Simulation summary

r²SCAN gives the (01-11) surface plane of Ni$_5$P$_4$ (P3m1) (nonmagnetic calculation) a surface energy of 0.88 J/m².
r²SCAN predicts that Zn$_2$BeO$_3$ (C2/c) has a density of 4.94 g/cm³, an energy above competing phases of 103 meV/atom and a cohesive energy of 4.52 eV/atom.
r²SCAN predicts that Hf$_2$Mn$_3$Al (R-3m) has a calculated band gap of 0.00 eV.
r²SCAN gives the (001) surface plane of scheelite-type ScVO$_4$ (I4$_1$/a) an ionization potential of 8.12 eV.
r2SCAN+rVV10 predicts that ZnMn$_2$SiS$_5$ (C2) has a largest atomic moment of 4.11 μB, a magnetisation of 0.00 T and a lead of parallel spins over the best other order of -123 meV per magnetic atom.
r2SCAN+rVV10 predicts that AlPS4 (I222) has a density of 2.11 g/cm³, an energy above competing phases of 10 meV/atom and a cohesive energy of 3.94 eV/atom.
PET-OMat, harmonic, on a structure that the potential relaxed and DFT didn't predicts that Cu$_3$Sn$_2$O$_5$ (P1) has a lowest optical phonon at Γ (negative if imaginary) by a learned potential of 9 cm⁻¹, a highest phonon at Γ without the LO shift by a learned potential of 694 cm⁻¹, a lowest phonon among the waves that double the cell (negative if imaginary) by a learned potential of -50 cm⁻¹, a most imaginary phonon (negative, or 0 if there is none) by a learned potential of -50 cm⁻¹ and a top of the phonon spectrum by a learned potential of 708 cm⁻¹.
r²SCAN gives Sr$_3$Tm$_2$Si$_5$ (Cmcm) a formation energy of -0.59 eV per atom.
r²SCAN predicts that Sc$_4$NbB$_4$O$_3$ (P-3m1) has a bulk modulus of 209 GPa.
r2SCAN+rVV10 gives YSn2TaN4 (P1) a formation energy of -0.88 eV per atom.
r²SCAN predicts that BaCaPtAs$_2$ (C2/m) has a density of 6.75 g/cm³, an energy above competing phases of 29 meV/atom and a cohesive energy of 4.29 eV/atom.
r²SCAN predicts that Cs$_2$PbCdO$_4$ (I-4) has a volume of 21.9 Å³ per atom.
r2SCAN+U gives Cr2O(PO4) (C2/c) a bulk modulus of 162 GPa.
r2SCAN+U predicts that CoMn3O4 (Amm2) has a net magnetic moment of 0.00 μB per atom.
r²SCAN predicts that NbAu7 (Pmmm) has a volume of 17.7 Å³ per atom.
r²SCAN predicts that CoInSn$_2$ (I4/mmm) has a density of 7.84 g/cm³, an energy above competing phases of 70 meV/atom, a cohesive energy of 3.35 eV/atom and a states at Fermi level of 0.41 per eV per atom.
r²SCAN predicts that YAlO$_3$ (Imma) has a volume of 10.1 Å³ per atom. In the lab, YAlO3 (P63/mmc) shows a volume of 12.34 Å³/atom (diffraction).
r²SCAN predicts that MnNiAs (P-62m) has a density of 7.63 g/cm³, an energy above competing phases of 18 meV/atom, a cohesive energy of 3.98 eV/atom and a states at Fermi level of 0.37 per eV per atom.
r2SCAN+U predicts that Fe3Mo2O9 (P21) has a gain of the lowest order found, collinear or not, over the try's own of 1.4 meV per magnetic atom, a gain of a non-collinear order with the crystal held of 1.1 meV per magnetic atom, an angle between the nearest spins that lie on no one line of 141 °, a gain of a non-collinear order over the lowest collinear one of 1.4 meV per magnetic atom, a gain of a non-coplanar order over the lowest flat or collinear one of 0.0 meV per magnetic atom and a lead of the lowest order, collinear or not, over parallel spins of 194 meV per magnetic atom.
r²SCAN predicts that CuWO3 (P2/c) has a volume of 13.4 Å³ per atom.
r²SCAN gives the (11-1) surface of Sn2B2O7 (C2/m) a surface energy of 0.81 J/m².
PBEsol+DMFT at 600 K with a fixed double counting gives MnHfTi$_4$N$_5$ (P4/nmm) (double counting: fixed, bands: pbesol, kelvin: 600) a magnetic ions' share of the states at the poorer edge of the gap by DMFT, taken as 0 if there is no gap or a wide band sets it of 0.00 %.
r2SCAN+DMFT at 300 K gives Cr2O5 (Pmmn) (double counting: following, bands: r2scan, kelvin: 300) a magnetic ions' share of the states at the poorer edge of the gap by DMFT, taken as 0 if there is no gap or a wide band sets it of 0.00 %.
r2SCAN+rVV10 predicts that MgPdInSb$_3$ (P3m1) has a volume of 27.2 Å³ per atom.